DFT results

## SrMg2Sb2O8 [R-3], on the lattice of SrMg2P2O8
DFT (PBEsol) results
lowest optical phonon at the zone centre (negative if imaginary): 82.27 cm⁻¹
mean electronic relative permittivity: 4.055
long-wavelength refractive index (mean over directions): 2.014
birefringence (extraordinary less ordinary index): -0.037

## zircon-type hafnium silicate
GW (G₀W₀@HSE06) results
computed band gap: 8.31 eV
measured: HfSiO4 (amorphous): band gap 6.0 eV

## Ca2SbBr [R-3m]
PET-OMAD-S (machine-learned potential) results
elastic constant C44: 18.04 GPa
Poisson's ratio (Hill average): 0.246
longitudinal speed of sound in a polycrystal: 3.593 km/s
transverse speed of sound in a polycrystal: 2.084 km/s
elastic Debye temperature: 220.2 K

## Ti2InZn [P4/mmm]
PET-OMat-S (machine-learned potential) results
elastic constant C44: 78.58 GPa
Poisson's ratio (Hill average): 0.281
longitudinal speed of sound in a polycrystal: 5.021 km/s
transverse speed of sound in a polycrystal: 2.771 km/s
elastic Debye temperature: 354.4 K

## NaGaSbH [P3m1]
SevenNet-l3i5+D3(BJ) (machine-learned potential) results
shear modulus (Hill average): 11.95 GPa
Young's modulus (Hill average): 31.60 GPa
elastic constant C11: 54.17 GPa
elastic constant C12: 30.16 GPa
elastic constant C13: 18.94 GPa
elastic constant C33: 34.34 GPa

## Pb3Zn2Se5 [R3m]
HSE06 hybrid DFT results
computed smallest direct gap: 1.322 eV

## RuAl2 [Fddd], at 4 GPa
HSE06@PBE results
computed band gap: 0.54 eV
measured: RuAl2 (Fddd) at ambient pressure: band gap 0.3 eV (polycrystal, 95% dense, Arrhenius fit of resistivity above 500 K)

## AlSiP [P3m1], -1.5% biaxial strain in the (0001) plane
DFT (PBEsol) results
lowest optical phonon at the zone centre (negative if imaginary): 87.34 cm⁻¹
mean lattice thermal conductivity at 300 K: 70.07 W/(m K)
lattice thermal conductivity across the c axis at 300 K: 72.45 W/(m K)
lattice thermal conductivity along the c axis at 300 K: 65.31 W/(m K)
mean lattice thermal conductivity at 300 K with a single isotope of each element: 70.78 W/(m K)